Calculated properties

LiYI4 [C2/m, #12]; HSE06; theoretical Eg (direct): 3.08 eV; bandgap calculated with spin–orbit coupling (SOC): 2.73 eV; theoretical minimum direct band gap with spin-orbit coupling: 2.76 eV
K2Co(OH)6 [R-3, #148]; HSE06; theoretical Eg (direct): 3.52 eV
Cu3AsS4 [I-42m]; HSE06; theoretical Eg (direct): 0.87 eV; bandgap calculated with spin–orbit coupling (SOC): 0.72 eV; theoretical minimum direct band gap with spin-orbit coupling: 0.86 eV; vs observed: band gap = 1.2 eV
Ba2InF8 [P-1, #2]; HSE06; theoretical Eg (direct): 3.63 eV
ZnCoF4 [P21/c]; HSE06; theoretical Eg (direct): 4.72 eV
Tl2AgSbBr6 [P21/c]; r2SCAN+rVV10; theoretical Eg (direct): 2.29 eV; bandgap calculated with spin–orbit coupling (SOC): 1.58 eV
CuTi2O2(PO4)2 [P21/c]; HSE06; theoretical Eg (direct): 4.10 eV
Ca2CeS4 [Pbam, #55]; HSE06; theoretical Eg (direct): 2.36 eV; bandgap calculated with spin–orbit coupling (SOC): 2.14 eV; theoretical minimum direct band gap with spin-orbit coupling: 2.29 eV
TlSrIO6 [P312, #149]; HSE06; theoretical Eg (direct): 3.33 eV; bandgap calculated with spin–orbit coupling (SOC): 3.26 eV; theoretical minimum direct band gap with spin-orbit coupling: 3.32 eV
KSc(CO3)2 [R-3, #148]; r2SCAN; theoretical Eg (direct): 4.36 eV
Li2BaSrAsP [P3m1, #156]; HSE06; theoretical Eg (direct): 1.76 eV; bandgap calculated with spin–orbit coupling (SOC): 1.56 eV
FeSnSbO6 [P4_2nm, #102]; HSE06; theoretical Eg (direct): 3.61 eV; bandgap calculated with spin–orbit coupling (SOC): 3.61 eV